{"compound": "Rb2LiIrF6", "space_group": "Fm-3m", "method": "PET-OMAD-S (machine-learned potential)", "volume [Å^3/atom]": 13.9}
{"compound": "ZrCoAl5", "space_group": "P4/mmm", "method": "GGA-PBEsol", "volume [Å^3/atom]": 15.8}
{"compound": "Al4AsP3", "space_group": "Pmm2", "method": "GGA-PBEsol", "volume [Å^3/atom]": 21.0}
{"compound": "In4N2PSb", "space_group": "P3m1", "method": "MS1", "volume [Å^3/atom]": 22.2}
{"compound": "Ca3Al2O6", "space_group": "I4/mmm", "system": "6 GPa", "method": "r2SCAN+SOC", "volume [Å^3/atom]": 11.1, "experiment": "Ca3Al2O6 (Pm-3m) at ambient pressure: volume 13.43 Å³/atom (diffraction)"}
{"compound": "HfMoB4", "space_group": "P6/mmm", "method": "PET-OMAD-S (machine-learned potential)", "volume [Å^3/atom]": 9.1}
{"compound": "KMg2Cd2P3", "space_group": "R-3m", "method": "PET-OMat-S (machine-learned potential)", "volume [Å^3/atom]": 24.3}
{"compound": "AsSbOS2", "space_group": "P4/nmm", "method": "rVV10", "volume [Å^3/atom]": 19.8}
{"compound": "V2BC", "space_group": "Amm2", "method": "r²SCAN", "volume [Å^3/atom]": 8.6}
{"compound": "YTi2N3", "space_group": "P-3m1", "method": "r2SCAN+D3(BJ)-ATM", "volume [Å^3/atom]": 10.8}
{"compound": "tetragonal BaTiO3", "space_group": "P4mm", "system": "-2.4% isotropic strain within the (110) plane", "method": "SOGGA", "volume [Å^3/atom]": 12.1, "experiment": "unstrained BaTiO3 (P4mm): volume 12.86 Å³/atom (diffraction)"}
{"compound": "delafossite PdCoO2", "space_group": "R-3m", "method": "GGA-PBEsol", "volume [Å^3/atom]": 10.1}
{"compound": "HfZrV2Ge2", "space_group": "I4mm", "method": "mBEEF", "volume [Å^3/atom]": 16.3}
{"compound": "Au4Al3", "space_group": "I4/mmm", "method": "r²SCAN", "volume [Å^3/atom]": 16.5}
{"compound": "IrO2", "space_group": "P42/mnm", "system": "+1% uniaxial strain along [100]", "method": "OFR2", "volume [Å^3/atom]": 10.7, "experiment": "unstrained IrO2 (P42/mnm): volume 10.68 Å³/atom (diffraction)"}
{"compound": "rocksalt InTe", "system": "-1.2% isotropic strain within the (111) plane", "method": "rSCAN", "volume [Å^3/atom]": 30.0, "experiment": "unstrained InTe (Fm-3m): volume 29.22 Å³/atom (diffraction)"}